Computed values

| Formula | Symmetry | Case | measured | Functional | Remark | Result |
|---|---|---|---|---|---|---|
| KPN2 | I-42d | - | - | r²SCAN | - | density 3.29 g/cm³; energy above competing phases -57 meV/atom; cohesive energy 4.16 eV/atom |
| MgGaF₅ | C2/c, #15 | - | - | HSE | - | calculated least direct gap 8.21 eV; calculated band gap with spin-orbit coupling 8.21 eV |
| chalcopyrite TlCuSe₂ | - | - | formation enthalpy = -97.91 kJ/mol, or -0.2537 eV/atom (298 K, EMF with Cu4RbCl3I2 solid electrolyte) | GGA-PBEsol | - | formation energy -0.20 eV per atom |
| yavapaiite-type BaZr(PO₄)₂ | - | (112̄) surface plane | - | r2SCAN+rVV10 | - | ionization potential 7.24 eV |
| MnFeGa | Pnma, #62 | - | - | r²SCAN | - | largest atomic moment 3.38 μB; magnetisation 1.69 T; size of the spin polarisation at Fermi level 27 %; lead of parallel spins over the best other order 96 meV per magnetic atom |
| rock-salt MgS | Fm-3m | - | - | DD-r2SCANH | - | excess of the least direct gap over the band gap by DD-r2SCANH 1.19 eV |
| CaCoNiSi2 | I-4m2 | - | - | r²SCAN | - | formation energy -0.60 eV per atom |
| K₂AuP | Cmcm, #63 | (310) surface plane | - | r2SCAN+rVV10 | - | surface energy 0.62 J/m² |
| Li₂Pd | P6/mmm, #191 | - | - | r²SCAN | - | net magnetic moment 0.00 μB per atom |
| Cu₂Mg(PO₄)₂ | P1, #1 | - | - | r2SCAN+U | - | bulk modulus 94 GPa |
| Nb₂Co₃Ga | P6₃/mmc, #194 | (101̄0) surface plane | - | r²SCAN | - | surface energy 2.54 J/m² |
| Sr₂Ge | Fm3̄m, #225 | - | - | HSE | - | calculated band gap 0.76 eV |
| CuCo₂S₄ | Fd3̄m, #227 | - | volume = 15.14 Å³/atom (diffraction) | r2SCAN+rVV10 | - | volume 14.8 Å³ per atom |
| Cs2LiSbCl6 | Fm-3m | - | - | r²SCAN | - | formation energy -1.79 eV per atom |
| Fe2Co13 | P-1 | - | - | r²SCAN | - | density 8.87 g/cm³; energy above competing phases 54 meV/atom; cohesive energy 4.72 eV/atom; states at Fermi level 0.66 per eV per atom |
| Ba3SiI2 | Fddd | - | - | r2SCAN+rVV10 | - | formation energy -1.34 eV per atom |
| zircon-type ScPO₄ | I4₁/amd, #141 | - | volume = 10.43 Å³/atom (diffraction) | r²SCAN | - | volume 10.5 Å³ per atom |
| HfCoSi₃ | Cmmm, #65 | - | - | PBEsol+DMFT at 600 K with a fixed double counting, paramagnetic | - | paramagnet's gap by DMFT 0.0 eV; mass enhancement by DMFT 1.10; electronic heat capacity coefficient γ by DMFT, per formula unit 3.7 mJ/(mol K²); largest instantaneous local moment along one axis by DMFT 1.28 μB; paramagnet's largest lasting local moment along one axis by DMFT 0.00 μB |
| LiYS2 | R-3m | - | - | the RPA on the volume (on r2SCAN's orbitals) | - | volume by the RPA 19.98 Å³ per atom |
| Rb2KMg3H9 | P63/mmc | - | - | r²SCAN | the crystal is unstable | energy to give off H2 1.00 eV per molecule |
| H₅IO₆ | P2₁/c, #14 | - | - | r2SCAN+rVV10 | - | density 3.54 g/cm³; energy above competing phases 34 meV/atom; cohesive energy 3.25 eV/atom |
| BaSr2Br6 | P-31m | - | - | HSE | - | calculated least direct gap 5.71 eV; calculated band gap with spin-orbit coupling 5.62 eV |
| CdIn₄Sb₄S | Imm2, #44 | - | - | r²SCAN | - | shear modulus 21 GPa; Young's modulus 55 GPa |
| ScRhSe | F4̄3m, #216 | - | - | r²SCAN | - | net magnetic moment 0.00 μB per atom |